Crystal & Space group & Case & Functional & Remark & V/N [Å³ per atom] & experimental value \\
\hline
Ba$_6$SiGeO$_{10}$ & I$\bar{4}$2m & +0.5% (110) biaxial strain & PBEsol & - & 16.9 & - \\
GeMoN$_2$F$_4$ & Amm2 & - & PBE+D3(BJ) & - & 15.0 & - \\
Sc2Ge2Te5 & P-3m1 & P-3m1 order with 29% unlike pairs & rev-vdW-DF2 & - & 28.5 & - \\
InGa$_3$N$_3$As & P3m1 & - & LDA & - & 14.6 & - \\
HfZrNb$_2$Si$_4$ & Pmmm & pressurized to 9 GPa & PET-OMat-S (machine-learned potential) & - & 16.0 & - \\
Hg$_2$SSe & Cm & - & PET-OMAD-S (machine-learned potential) & - & 27.0 & - \\
Nb$_2$O$_5$ & Cm & - & r2SCAN+rVV10 & - & 12.7 & Nb2O5 (C2/c): volume = 11.91 Å³/atom (diffraction) \\
CuZn3O4 & Amm2 & - & PBE & - & 12.3 & - \\
NbSi & Cmmm & - & WC & - & 15.6 & - \\
FePb$_2$TaSe$_6$ & Fm$\bar{3}$m & - & PBE & - & 25.3 & - \\
Ba$_2$SrTi$_3$O$_9$ & Amm2 & - & rigid-ion Morse (force field) & doubtful & 12.6 & - \\
RbBiO3 & Pm-3m & - & PET-OMAD-S (machine-learned potential) & - & 15.4 & - \\
Mn4S2TeSe & P-6m2 & - & PBEsol & not the ground state; doubtful & 17.1 & - \\
Al$_5$Co$_2$MnPtIr & Pm & - & PET-OMat-S (machine-learned potential) & - & 12.8 & - \\
TiTa$_5$Pt$_6$ & P2/m & pressurized to 12 GPa & r2SCAN & - & 15.4 & - \\
BaSrTi$_2$O$_6$ & Pmm2 & - & PBEsol & - & 12.2 & - \\